DFT results

crystal; symmetry; method; remark; result; observed
m-hafnium dioxide; -; r2SCAN meta-GGA; -; "highest phonon frequency 803 cm-1; highest longitudinal phonon frequency at gamma 803 cm-1; mean phonon frequency 369 cm-1; Debye temperature of the mean phonon frequency 707 K; widest phonon gap 0 cm-1; zero point energy 68.5 meV/atom"; Debye temperature = 484 K (polycrystal, from elastic constants, from sonic-resonance elastic moduli)
bridgmanite (magnesium metasilicate); -; r2SCAN meta-GGA; -; "highest phonon frequency 945 cm-1; highest longitudinal phonon frequency at gamma 945 cm-1; mean phonon frequency 486 cm-1; Debye temperature of the mean phonon frequency 932 K; widest phonon gap 0 cm-1; zero point energy 90.4 meV/atom"; Debye temperature = 1094 K (perovskite, from elastic constants, from room-temperature mean sound velocity)
magnesium sulphide (MgS); R3m, #160; r2SCAN meta-GGA; -; "highest phonon frequency 434 cm-1; highest longitudinal phonon frequency at gamma 434 cm-1; mean phonon frequency 249 cm-1; Debye temperature of the mean phonon frequency 478 K; widest phonon gap 19 cm-1; zero point energy 46.3 meV/atom"; MgS (NaCl type, Fm-3m): zone-centre LO phonon = 430 cm⁻¹
ruthenium tetracarbonyl (RuC4O4); Ibam, #72; r2SCAN+rVV10; -; highest phonon frequency 2178 cm-1; -
O11Tb2Te4; C2/c, #15; r2SCAN meta-GGA; -; "highest phonon frequency 817 cm-1; highest longitudinal phonon frequency at gamma 817 cm-1; mean phonon frequency 328 cm-1; Debye temperature of the mean phonon frequency 628 K; widest phonon gap 81 cm-1; zero point energy 60.9 meV/atom"; -
diiron silicide (Fe2Si); P-3m1, #164; r2SCAN meta-GGA; -; "highest phonon frequency 400 cm-1; mean phonon frequency 280 cm-1; Debye temperature of the mean phonon frequency 537 K; widest phonon gap 0 cm-1; zero point energy 52.1 meV/atom; isochoric specific heat at 298 K 0.457 J/(g K)"; -
B2InMnO6; P-1, #2; r2SCAN+U; -; "highest phonon frequency 1390 cm-1; highest longitudinal phonon frequency at gamma 1390 cm-1; mean phonon frequency 533 cm-1; Debye temperature of the mean phonon frequency 1023 K; widest phonon gap 233 cm-1; zero point energy 99.2 meV/atom"; -
Al2Ca5P6; Pbam, #55; r2SCAN meta-GGA; -; "highest phonon frequency 448 cm-1; mean phonon frequency 227 cm-1; Debye temperature of the mean phonon frequency 435 K; widest phonon gap 27 cm-1; zero point energy 42.2 meV/atom; isochoric specific heat at 298 K 0.660 J/(g K)"; -
Ca2Fe2O7; Imma, #74; r2SCAN+U; may be too low, without LO-TO splitting; highest phonon frequency 659 cm-1; -
sodium yttrium borohydride (NaY(BH4)4); C2221, #20; r2SCAN meta-GGA; -; "highest phonon frequency 2586 cm-1; highest longitudinal phonon frequency at gamma 2586 cm-1"; -
HfNb3O24P6; R3, #146; r2SCAN meta-GGA; "has imaginary modes; may be too low, without LO-TO splitting"; highest phonon frequency 1258 cm-1; -
Ca6FNSn2; Fm-3m, #225; r2SCAN meta-GGA; -; "highest phonon frequency 463 cm-1; highest longitudinal phonon frequency at gamma 452 cm-1; mean phonon frequency 185 cm-1; Debye temperature of the mean phonon frequency 354 K; widest phonon gap 95 cm-1; zero point energy 34.4 meV/atom"; -